Simulation summary

trigonal TaScSe2Te2 (space group P3m1, trigonal) ([11-20] axis strained uniaxially by +1%) was studied in PBE+D3(BJ), where its E(ε) − E(0) equals 0.377 meV/atom and its uniaxial stress σ (positive in tension) equals 0.558 GPa.

orthorhombic SnGeSc2Sb2S8 (space group C222, orthorhombic) was studied in PBEsol, where its volume equals 22.1 Å³ per atom.

WMoS2Se2 (space group P-6m2) (+3% biaxial strain in the (0001) plane) was studied in PBE+D3(BJ), where its volume equals 19.4 Å³ per atom.

Within PET-OMat-S (machine-learned potential), ScGaN2 (space group P-6m2) is found to have a formation enthalpy of -0.99 eV/atom.

Within HSE06@PBE, PbSiAsSb (space group R3m) is found to have a theoretical band gap of 0.58 eV.

Within PBEsol, SrNiOTe (space group Cmcm) (at 2 GPa) is found to have an a-axis lattice constant of 4.383 Å, a b-axis length of 18.80 Å, a unit-cell edge length c of 3.846 Å, a mass density of 6.076 g cm⁻³, a mean nearest-neighbour distance of 2.209 Å and a shortest Sr–neighbor distance in the first coordination shell of 2.539 Å.

trigonal Cu3MoTi2 (space group P3m1, trigonal) was studied in PBEsol (remark: doubtful: it includes the strain energy of another functional's geometry), where its formation enthalpy equals 0.18 eV/atom.

tetragonal CdPbI4 (space group P4/mmm, tetragonal) was studied in LDA, where its formation enthalpy equals -0.68 eV/atom.

Cd3ZnS4 (space group Cm) (+1.2% uniaxial strain along [100]) was studied in r2SCAN, where its a-axis lattice constant equals 15.24 Å, its b-axis length equals 4.046 Å, its unit-cell edge length c equals 7.069 Å, its mass density equals 4.598 g cm⁻³, its mean nearest-neighbour distance equals 2.444 Å and its shortest Cd–neighbor distance in the first coordination shell equals 2.510 Å.

tetragonal tantalum nitride (TaN) (space group I41md, tetragonal) was studied in PET-MAD-S 1.6+D3(BJ) (machine-learned potential), where its single-crystal elastic constant C44 equals 232.6 GPa, its Voigt-Reuss-Hill Poisson ratio ν_VRH equals 0.161, its polycrystalline longitudinal sound velocity equals 6.316 km/s, its transverse sound velocity v_t of the polycrystalline aggregate equals 4.013 km/s and its elastic-constant Debye temperature T_D equals 597.7 K.

tetragonal indium monosulfide (InS) (space group I4/mcm, tetragonal) was studied in LDA, where its formation enthalpy equals -0.50 eV/atom. As measured, InS (Pnnm) has a formation enthalpy of -33 kcal/mol (298 K).

Within r2SCAN, InI (space group Cmcm) (at 3 GPa) is found to have an a-axis lattice constant of 4.732 Å, a b-axis length of 12.31 Å, a unit-cell edge length c of 4.555 Å, a mass density of 6.050 g cm⁻³, a mean nearest-neighbour distance of 3.167 Å and a shortest I–neighbor distance in the first coordination shell of 3.167 Å. As measured, InI (Cmcm) has a = 4.75, b = 12.76, c = 4.91 Å (diffraction, on the paper's own axes). As measured, InI (orthorhombic, Cmcm) at ambient pressure has a density of 5.32 g/cm³ (298 K).

Within r2SCAN, a two-dimensional crystal of TiSeTe is found to have an E_vac − E_CBM of 5.33 eV.

Within LDA, tetragonal Li2KBN2 (space group I4/mmm, tetragonal) (under biaxial strain of +0.5% in the (110) plane) is found to have a lowest optical-branch frequency at the BZ center (negative for an imaginary mode) of 94.87 cm^-1 and an average ε_∞ of 3.632.

Al4Se3S (space group P3m1) was studied in PBEsol+D3(BJ), where its theoretical band gap equals 1.15 eV.

Within PBEsol, orthorhombic LiGe (space group Immm, orthorhombic) is found to have a mean density of states in a window of roughly ±0.2 eV centred on E_F of 0.179 states/eV per atom and an avg. Fermi velocity v_F of 6.667 10⁵ m/s.